Computed values

When InFeMn (Pnma) is calculated with PBEsol, the calculated electronic band gap is 0.00 eV.

We ran GFN1-xTB (tight binding) on B4NP2As (P3m1) and found that its volume is 10.8 Å3/atom.

When Ni2Mo5 (C2/m) is calculated with optB88-vdW, the calculated electronic band gap is 0.00 eV.

When MnSb4Se7 (C2/m) (++− spin pattern) is calculated with sX-LDA, the maximum atom-resolved spin moment is 4.683 μB.

When LaNi3PtIn6 (Amm2) is calculated with HSE06, the volume is 19.3 Å3/atom.

When NiTa3 (Pm-3n) is calculated with MACE-MPA-0 (machine-learned potential), the frequency of the lowest Γ-point optical mode (negative values denote imaginary frequencies) is 74.51 1/cm.

We ran vdW-DF-cx on Sn2H6Cl5SeTa (Cmc21) (remark: doubtful: it includes the strain energy of another functional's geometry) and found that its formation energy is -0.58 eV atom⁻¹.

We ran r²SCAN on CSi4 (I41/amd) and found that its formation energy is 0.24 eV atom⁻¹.

We ran r²SCAN+D3(BJ) on C11H15CuCl2N2O2 (P1) (under an applied pressure of 2 GPa) (remark: doubtful: two programs disagree under rVV10) and found that its shortest H nearest-neighbour distance is 0.975 Å.

When In3Al3P2N3Sb (Pmm2) (-0.5% (100) biaxial strain) is calculated with PBEsol, the volume is 18.1 Å3/atom.

We ran r²SCAN on C10H10Br4N2Pt (C2/m) (+4.5% shear strain between [001] and [010]) and found that its calculated minimum direct band gap is 0.805 eV.

We ran WC on Mg2GeTe4 (I-42m) and found that its calculated minimum direct band gap is 1.193 eV.

When GeH8 (I-4m2) (under an applied pressure of 1 GPa) is calculated with SevenNet-l3i5+D3(BJ) (machine-learned potential), the volume is 10.1 Å3/atom.

When Sc2LuLa3O9 (P3m1) (-2% (0001) biaxial strain) is calculated with HSE06, the calculated minimum direct band gap is 4.553 eV, the total energy per atom referenced to zero strain is 9.601 meV/atom and the mean in-plane stress σ_∥ (positive = tensile) is -5.525 GPa.

When Zn3PbTe4 (Pm-3m) is calculated with MACE-MPA-0 (machine-learned potential), the Voigt–Reuss–Hill shear modulus is 19.74 GPa, the Hill Young's modulus E_H is 51.47 GPa, the C11 is 76.20 GPa, the C12 is 27.35 GPa, the C44 is 17.12 GPa and the VRH Poisson's ratio is 0.303.

We ran MACE-MPA-0 (machine-learned potential) on Zn3SnSe3Te (R3m) and found that its frequency of the lowest Γ-point optical mode (negative values denote imaginary frequencies) is 15.37 1/cm.

We ran PBEsol on PtSeBr (C2/m) and found that its average electron effective mass is 0.45 m_e.

We ran LDA on orthorhombic silicon diselenide (remark: doubtful: it relaxed to a cell whose proportions differ from the given one's by over 8%) and found that its calculated minimum direct band gap is 1.433 eV.

We ran HSE06 on Hg2Ag4SiGeSe4Te4 (C2) and found that its average electron effective mass is 0.10 m_e.

We ran rSCAN on RuSi2 (Immm) (remark: doubtful: it includes the strain energy of another functional's geometry) and found that its formation energy is -0.32 eV atom⁻¹. Measurements on RuSi2 (phase not stated) find a formation enthalpy of -16 kcal/mol (298 K).

When Ag4SeF2 (I4/mmm) is calculated with HSE06, the calculated electronic band gap is 1.87 eV.

We ran DSH on TlLiNaPO4 (I-4) and found that its calculated minimum direct band gap is 6.109 eV.

When Hf6NO (R-3) (under an applied pressure of 3 GPa) is calculated with HSE06, the calculated electronic band gap is 0.00 eV.

When C10H4O2S4 (P-1) is calculated with r²SCAN+rVV10, the volume is 12.6 Å3/atom. As measured, it has a volume of 12.97 Å³/atom (173 K, diffraction).